Relaxed structures from a DFT study of Mn on Ge's site in GeSe2 (I-42d)

They can include metastable forms and reference structures, such as a clean host or a free molecule. Learned potentials proposed many of the starting structures, and made any amorphous part.

A periodic cell (Ge15MnSe32, net moment 3 μB), relaxed in DD-RSH-CAM:
48
Lattice="-11.5864 0 0 0 -11.5864 0 -5.7932 -5.7932 9.6418" pbc="T T T"
Ge -5.776 -11.573 0.03
Ge -11.591 -5.808 0.01
Ge -5.805 -5.793 0.062
Se -1.537 -1.455 1.12
Se -10.062 -10.125 1.16
Se -7.208 -7.287 1.243
Se -1.385 -7.282 1.223
Se -10.225 -4.322 1.216
Se -4.378 -4.33 1.248
Se -7.209 -1.421 1.238
Se -4.352 -10.171 1.284
Ge -11.698 -2.83 2.33
Ge -11.515 -8.774 2.356
Ge -5.804 -2.878 2.45
Ge -5.763 -8.694 2.472
Se -10.16 -13.028 3.501
Se -13.009 -10.157 3.574
Se -10.122 -7.313 3.599
Se -4.299 -7.256 3.634
Se -13.064 -4.279 3.614
Se -7.262 -4.315 3.616
Se -4.394 -13.05 3.704
Se -7.177 -10.119 3.718
Ge -8.81 -2.922 4.737
Ge -14.385 -8.678 4.786
Ge -8.678 -8.696 4.846
Ge -14.5 -14.476 4.855
Se -10.274 -4.404 5.826
Se -12.917 -7.198 5.888
Se -13.067 -13.021 6.047
Se -10.101 -10.175 6.026
Se -7.367 -13.208 6.109
Se -4.25 -10.031 6.088
Se -7.323 -7.179 6.056
Se -4.264 -4.401 6.075
Ge -8.812 -5.694 7.145
Ge -14.342 -5.839 7.195
Ge -14.475 -11.571 7.263
Ge -8.712 -11.619 7.269
Se -12.974 -15.946 8.432
Se -7.538 -15.781 8.412
Se -15.934 -13.007 8.43
Se -7.229 -10.188 8.411
Se -10.147 -13.011 8.511
Se -13.037 -10.167 8.497
Se -15.625 -7.285 8.482
Se -10.093 -7.178 8.47
Mn -5.816 -5.758 9.379
